1. Mn3B4 (space group Immm, #71): r²SCAN-L V/N 8.0 Å^3/atom; vs measured: volume = 8.24 Å³/atom (diffraction)
2. ordered PbGe0.5Si3.5 (space group Imm2, #44): PET-OMat-S (machine-learned potential) V/N 24.3 Å^3/atom
3. Nb3Ta4 (space group P6/mmm, #191), -1.2% (0001) biaxial strain: HSE06 V/N 18.1 Å^3/atom
4. lanthanum diselenide (space group C2/m, #12): LDA V/N 27.8 Å^3/atom
5. CdPb6Se7 (space group I4/mmm, #139), -0.5% (110) biaxial strain: MACE-MPA-0 (machine-learned potential) V/N 29.1 Å^3/atom
6. GaAl5N5P (space group P3m1), +3% biaxial strain in the (0001) plane: MACE-MPA-0 (machine-learned potential) V/N 12.4 Å^3/atom
7. AgNi4 (space group R-3m, #166): PET-OMat-S (machine-learned potential) V/N 12.2 Å^3/atom
8. Zr2Ti (space group I4/mmm): PET-OMAD-S (machine-learned potential) V/N 20.1 Å^3/atom
9. cubic LaFeO3 (space group Pm-3m): BLYP V/N 12.2 Å^3/atom; vs measured: LaFeO3 (Pnma): volume = 12.14 Å³/atom (275 K, diffraction)
10. AlHg3La (space group I4mm, #107): HSE06 V/N 24.2 Å^3/atom
11. Sc3S4 (space group C2/m): GGA-PBEsol V/N 19.3 Å^3/atom
12. SnGe8C (space group R3m, #160): GGA-PBEsol V/N 21.7 Å^3/atom
13. Zn2OS (space group I-42d, #122), -1.2% (100) biaxial strain: r²SCAN V/N 15.1 Å^3/atom
14. SnCu2Ca (space group R-3m, #166): HSE06 V/N 21.1 Å^3/atom
15. tetragonal silver tetraiodocadmate (space group I-42m, #121), +1.2% (100) biaxial strain: PET-OMat-S (machine-learned potential) V/N 40.9 Å^3/atom
16. TaWS3Te (space group P3m1), +3% uniaxial strain along [1-100]: HSE06+D3(BJ) V/N 19.3 Å^3/atom